We ran DFT (r2SCAN) on Ca2AuBi in Fm-3m (-2.25% (001) biaxial strain) and found that its volume per atom is 26.2 A^3/atom.
We ran DFT (PBEsol) on CdMgS2 in P4/mmm and found that its volume per atom is 18.8 A^3/atom.
When NiPd2O4 in Cmmm is calculated with SevenNet-0 (machine-learned potential), the volume per atom is 11.2 A^3/atom.
As measured, HgO (Imm2) has a volume of 16.13 Å³/atom (diffraction). When rock-salt HgO in Fm-3m is calculated with DFT (PBEsol), the volume per atom is 14.1 A^3/atom.
When HfCr2 in Fd-3m is calculated with SG4, the volume per atom is 14.4 A^3/atom.
We ran PET-OMAD-S (machine-learned potential) on VW in R-3m ((4+4) SL) and found that its volume per atom is 14.4 A^3/atom.
We ran hybrid DFT (HSE06) on Cs3TeO4Cl in P-43m and found that its volume per atom is 30.9 A^3/atom.
When AgHgInS3 in Cm is calculated with HISS+SOC, the volume per atom is 24.7 A^3/atom.
We ran DFT (PBEsol) on GaAlPBi in Pmm2 and found that its volume per atom is 25.5 A^3/atom.
When NaSrScF6 in P312 is calculated with DFT (r2SCAN), the volume per atom is 15.5 A^3/atom.
We ran rev-vdW-DF2 on Hf2SnSSe5 in P3m1 (uniaxially strained by +0.8% along [11-20]) and found that its volume per atom is 25.5 A^3/atom.
In the lab, LaNiO3 (R-3c) shows a volume of 11.25 Å³/atom (diffraction). When perovskite LaNiO3 in R-3c is calculated with MS0 (remark: doubtful), the volume per atom is 11.3 A^3/atom.
We ran DFT (PBEsol) on FePd2Al3 in P-3m1 (remark: not the ground state) and found that its volume per atom is 13.3 A^3/atom.
When Cr3N in P6322 (-4.5% (0001) biaxial strain) is calculated with HSE12s, the volume per atom is 9.2 A^3/atom.
When GeSi2 in I41/amd (-1% uniaxial strain along [100]) is calculated with Tersoff (force field), the volume per atom is 20.7 A^3/atom.
We ran HISS on Sc3Ru2Al in P4/mmm and found that its volume per atom is 17.3 A^3/atom.
When RbIrS2 in R3m is calculated with DFT (PBEsol), the volume per atom is 20.7 A^3/atom.
We ran DFT (PBEsol) on YSc2AlN4 in Cmmm (+3.6% biaxial strain in the (010) plane) and found that its volume per atom is 11.7 A^3/atom.
We ran DFT (LDA) on K3AuO2 in Ibam and found that its volume per atom is 18.8 A^3/atom.
We ran DFT (PBEsol) on NaIrF6 in R-3m and found that its volume per atom is 13.8 A^3/atom.
We ran HSE06+D3(BJ) on Ti3Sn2S5Se5 in P3m1 (P = 6 GPa) and found that its volume per atom is 18.8 A^3/atom.
When InBiO4 in Cmmm is calculated with DFT (r2SCAN), the volume per atom is 13.4 A^3/atom.
We ran DFT (PBEsol) on AgBC4N4 in P-43m and found that its volume per atom is 18.4 A^3/atom.
When SnGeSi6 in P-42m is calculated with GFN1-xTB (tight binding), the volume per atom is 23.3 A^3/atom.
When WMoGe4 in C2/m is calculated with hybrid DFT (HSE06), the volume per atom is 14.9 A^3/atom.
We ran SOGGA11 on Mo2NbSb in P42/mmc and found that its volume per atom is 17.2 A^3/atom.
We ran DFT (LDA) on MgSbTe2Br in C2/m and found that its volume per atom is 30.2 A^3/atom.
When SnSiO4 in Cmmm (+3% (010) biaxial strain) is calculated with rigid-ion Morse (force field), the volume per atom is 10.6 A^3/atom.
We ran Stillinger-Weber (force field) on Hg3S2Se in P31m and found that its volume per atom is 26.1 A^3/atom.
When SnCuP in P-62m is calculated with PET-OMAD-S (machine-learned potential), the volume per atom is 17.2 A^3/atom.
When CuGa3As2Se2 in P-4m2 is calculated with SCAN0, the volume per atom is 22.0 A^3/atom.
When PbSi4C3Ge2 in Cm is calculated with PET-OMAD-S (machine-learned potential), the volume per atom is 15.2 A^3/atom.